r2SCAN meta-GGA predicts that ordered Sc₀.₂Ga₀.₄Al₀.₄N [R3m] (biaxially strained by +0.5% in the (0001) plane) has a lowest optical phonon at the zone centre (negative if imaginary) of 67.72 cm⁻¹. DFT (PBEsol) predicts that MoHfCN [Pmn2₁] has a volume of 11.2 Å³ per atom. HSE06 hybrid DFT gives tin diselenide [Pa-3] (remark: doubtful) a calculated band gap of 0.39 eV. When SnSe2 (P-3m1) is measured, the band gap is 1.21 eV (300 K, piezoreflectance). TPSSh gives GaRbGeBr₅Cl [P1] a calculated band gap of 2.88 eV. HSE06 hybrid DFT gives Pd₂LaBaP₂ [P-3m1] (pressurized to 3 GPa) (remark: without LO-TO splitting) a highest zone-center phonon frequency of 282 cm⁻¹. MVS gives BiSb₃S₆ [Cm] (pressurized to 0.5 GPa) a calculated smallest direct gap of 0.954 eV. MACE-MPA-0 (machine-learned potential) gives Nb4Rh4Sn3Sb [P-43m] a longitudinal speed of sound in a polycrystal of 5.426 km/s, a transverse speed of sound in a polycrystal of 2.644 km/s and an elastic Debye temperature of 326.1 K. DFT (PBEsol) predicts that ordered In₀.₂₅Ga₀.₇₅Sb₀.₅As₀.₅ [R3m] has a volume of 27.0 Å³ per atom. HSE06 hybrid DFT predicts that chalcopyrite copper gallium diselenide (+1.6% uniaxial strain parallel to [100]) has a lowest optical phonon at the zone centre (negative if imaginary) of 63.41 cm⁻¹. DFT (PBEsol) predicts that CaB₂HfO₆ [R-3c] has a mean electron effective mass of 1.59 electron masses. r2SCAN meta-GGA predicts that WZ indium arsenide (biaxially strained by -1.5% in the (0001) plane) has a lowest optical phonon at the zone centre (negative if imaginary) of 41.11 cm⁻¹, a mean lattice thermal conductivity at 300 K of 26.79 W/(m K), a lattice thermal conductivity across the c axis at 300 K of 26.10 W/(m K), a lattice thermal conductivity along the c axis at 300 K of 28.16 W/(m K) and a mean lattice thermal conductivity at 300 K with a single isotope of each element of 26.84 W/(m K). As measured, InAs (P63mc) has a thermal conductivity of 14 W/(m K) (nanostructure, 70 nm, along c, 295 K, 3-omega on suspended single nanowires). PET-OMat-S (machine-learned potential) gives V₂HfN [P4/nmm] (fixed HfTa₂N cell) a lowest optical phonon at the zone centre (negative if imaginary) of 72.72 cm⁻¹. r2SCAN meta-GGA gives rutile germanium dioxide [P4₂/mnm] ([001]–[110] shear strain: +2.25%) (remark: without LO-TO splitting) a highest zone-center phonon frequency of 856 cm⁻¹. In the lab, unstrained GeO2 (rutile-type, P42/mnm) shows a highest zone-centre phonon of 873 cm⁻¹ (300 K, micro-Raman spectroscopy). r2SCAN meta-GGA predicts that Bi4As2Se3 [P-3m1] (-2% uniaxial strain along [1-100]) has a calculated band gap of 0.67 eV. rVV10 predicts that bismuth selenobromide [P6₃mc] has a volume of 32.2 Å³ per atom. r2SCAN meta-GGA gives L12 CuPt₃ a volume of 14.4 Å³ per atom. PET-OMAD-S (machine-learned potential) gives ordered Al₀.₆Ga₀.₄Sb₀.₄As₀.₆ [Cm] ((001) plane strained biaxially by +1%, remaining dimensions unchanged) (remark: without LO-TO splitting) a highest zone-center phonon frequency of 336 cm⁻¹. HSE06 hybrid DFT predicts that ordered Zr₂Sn₀.₅Ge₀.₅ [Imma] has a formation energy of -0.61 eV per atom. r2SCAN meta-GGA gives ordered AlP₀.₅As₀.₂₅Sb₀.₂₅ [I-42m] a mean electron effective mass of 0.28 electron masses. r2SCAN meta-GGA predicts that In₄N₃As [P3m1] has a volume of 18.3 Å³ per atom. HSE06 hybrid DFT predicts that In4SbP3 [Pm-3m] (remark: doubtful: the k-mesh, or the interpolation on it, may be too coarse) has a density of states within about 0.2 eV of the Fermi level of 0.348 states/eV per atom. r2SCAN meta-GGA predicts that Lu₂Ba₃O₇ [I4/mmm] (biaxially strained by +1% in the (110) plane) (remark: without LO-TO splitting) has a highest zone-center phonon frequency of 533 cm⁻¹. HISS+SOC predicts that VMoS4 [Pm] has a calculated band gap of 0.00 eV. PBEsol+D3 gives ordered K₀.₅Na₀.₂₅Li₀.₂₅CuSe [C2/m] (remark: doubtful: it includes the strain energy of another functional's geometry) an energy of mixing from KNaCu2Se2 and KLiCu2Se2 in the P-3m1 structure of 19.25 meV/atom.